δ-gallium monoselenide [P6<sub>3</sub>mc], free-standing 2D crystal, thickness of 3 layers; GLLB-SC; calculated E<sub>g</sub>^dir 2.129 eV; vs observed: GaSe (P63mc): band gap = 3.5 eV (film, 1 layer, 77 K, scanning tunnelling spectroscopy)
CuPt-ordered Ga<sub>2</sub>PAs; PBEsol+D3; calculated E<sub>g</sub>^dir 1.000 eV; vs observed: GaP0.5As0.5 (alloy, F-43m): smallest direct gap = 2.04 eV (polycrystal, 1e+17 carriers per cm³, 300 K, electroreflectance)